| Crystal | Space group | System | Theory | Result | expt. |
|---|---|---|---|---|---|
| ZrTa₃Pt₂Ge₄ (zirconium tantalum platinum germanide) | Cm | - | vdW-DF3-opt2 | near-Fermi-level density of states (DOS, window half-width ≈ 0.4 eV) 0.394 states/eV per atom | - |
| dipalladium silicide | P31m | point defect Ga_Si (site 2 of 2), substituted fraction x = 1/9 | HSE06 hybrid DFT | near-Fermi-level density of states (DOS, window half-width ≈ 0.4 eV) 0.202 states/eV per atom | - |
| Mg-Pd-Bi compound Mg₄Pd₅Bi₄ | R3m | neutral point defect Mgᵢ, 52-atom supercell | r2SCAN meta-GGA | near-Fermi-level density of states (DOS, window half-width ≈ 0.4 eV) 0.324 states/eV per atom | - |
| Fe-Pt-Pd compound Fe₁₂PtPd₃ | Im3̄m | point defect Cd_Pd, substituted fraction x = 1/6 | GGA-PBEsol | near-Fermi-level density of states (DOS, window half-width ≈ 0.4 eV) 1.149 states/eV per atom; spin polarisation in the vicinity of the Fermi level -42.32 %; total spin magnetic moment of the cell 65.37 μB; largest local magnetic moment (spin contribution) 2.679 μB | - |
| Hf₂Nb₂TiC₅ (hafnium niobium titanium carbide) | R3m | neutral point defect v_Hf (site 1 of 2), 40-atom supercell | HISS | near-Fermi-level density of states (DOS, window half-width ≈ 0.4 eV) 0.172 states/eV per atom | - |
| U₄Te₃O₄ | I4/mmm | point defect N_O, dopant: N, 25% | PBEsol+SOC | near-Fermi-level density of states (DOS, window half-width ≈ 0.4 eV) 1.700 states/eV per atom; total spin magnetic moment of the cell 7.091 μB; largest local magnetic moment (spin contribution) 2.021 μB; largest orbital moment magnitude on any atom 1.695 μB | - |
| VSiSb | P4/nmm | point defect Nb_V, substituted fraction x = 1/8 | MS1 | near-Fermi-level density of states (DOS, window half-width ≈ 0.4 eV) 0.229 states/eV per atom | - |
| MgTi₂C (magnesium titanium carbide) | P6₃/mmc | neutral point defect v_Mg, 32-atom supercell | DFT-LDA | near-Fermi-level density of states (DOS, window half-width ≈ 0.4 eV) 0.792 states/eV per atom | - |
| MoCu3Se4 | P-43m | Cl substituting for Se, 1 in 16 | r2SCAN meta-GGA | near-Fermi-level density of states (DOS, window half-width ≈ 0.4 eV) 0.664 states/eV per atom | - |
| Hf₆CN₅ | P2/m | neutral point defect v_N (site 1 of 3), 24-atom supercell | GGA-PBEsol | near-Fermi-level density of states (DOS, window half-width ≈ 0.4 eV) 0.294 states/eV per atom | - |
| Si₄C | I4₁/amd | - | rVV10 | near-Fermi-level density of states (DOS, window half-width ≈ 0.4 eV) 0.096 states/eV per atom | - |
| MgRh₂NiN (magnesium rhodium nickel nitride) | P4/mmm | neutral point defect v_N, 30-atom supercell | r2SCAN meta-GGA | near-Fermi-level density of states (DOS, window half-width ≈ 0.4 eV) 0.717 states/eV per atom | - |
| ordered NbWS₃.₅Se₀.₅ | P3m1 | - | r²SCAN+rVV10 | near-Fermi-level density of states (DOS, window half-width ≈ 0.4 eV) 0.357 states/eV per atom | - |
| Pd-Cu-Sn compound Pd₄Cu₃Sn₂ | C2/m | - | r2SCAN meta-GGA | near-Fermi-level density of states (DOS, window half-width ≈ 0.4 eV) 0.320 states/eV per atom | - |
| La-Pt-Zn compound La₂Pt₃Zn₂ | P2₁/m | neutral point defect v_La (12-fold site), 28-atom supercell | HSE03 | near-Fermi-level density of states (DOS, window half-width ≈ 0.4 eV) 0.374 states/eV per atom | - |
| TiFeP | P-62m | - | HSE06 hybrid DFT | near-Fermi-level density of states (DOS, window half-width ≈ 0.4 eV) 0.361 states/eV per atom | - |
| YZrGe (yttrium zirconium germanide) | I4/mmm | - | r²SCAN+D3(BJ)+SOC | near-Fermi-level density of states (DOS, window half-width ≈ 0.4 eV) 0.958 states/eV per atom | - |
| Mg-Y-Sn compound MgY₂Sn₉ | P4/mmm | point defect Ti_Y, substituted fraction x = 1/4 | HSE06 hybrid DFT | near-Fermi-level density of states (DOS, window half-width ≈ 0.4 eV) 0.432 states/eV per atom | - |
| Sr4Zn | Pm-3m | - | N12 | near-Fermi-level density of states (DOS, window half-width ≈ 0.4 eV) 1.293 states/eV per atom | - |
| PrRu₄P₁₂ (praseodymium ruthenium phosphide) | Im3̄ | - | GGA-PBEsol | near-Fermi-level density of states (DOS, window half-width ≈ 0.4 eV) 0.541 states/eV per atom; spin polarisation in the vicinity of the Fermi level 64.83 %; largest local magnetic moment (spin contribution) 1.796 μB | - |
| Fe6CoNi3 | P4mm | - | HSE06 hybrid DFT | near-Fermi-level density of states (DOS, window half-width ≈ 0.4 eV) 0.477 states/eV per atom; spin polarisation in the vicinity of the Fermi level -59.86 %; largest local magnetic moment (spin contribution) 3.203 μB | - |
| CrTiTaC₃ (chromium titanium tantalum carbide) | Cm | neutral point defect v_Ta (site 2 of 2), 24-atom supercell | HSEsol | near-Fermi-level density of states (DOS, window half-width ≈ 0.4 eV) 0.233 states/eV per atom; spin polarisation in the vicinity of the Fermi level -14.40 %; total spin magnetic moment of the cell 0.127 μB; largest local magnetic moment (spin contribution) 1.756 μB | - |
| SiSn | I-4m2 | Ga substituting for Sn (next to 4 Sn), 1 in 25 | r2SCAN meta-GGA | near-Fermi-level density of states (DOS, window half-width ≈ 0.4 eV) 0.110 states/eV per atom | - |
| Fe3Pt | P63/mmc | - | GGA-PBEsol | near-Fermi-level density of states (DOS, window half-width ≈ 0.4 eV) 1.292 states/eV per atom; spin polarisation in the vicinity of the Fermi level -26.58 %; largest local magnetic moment (spin contribution) 2.620 μB | Fe3Pt (Pm-3m): ordered moment = 2.7 μB (for Fe) |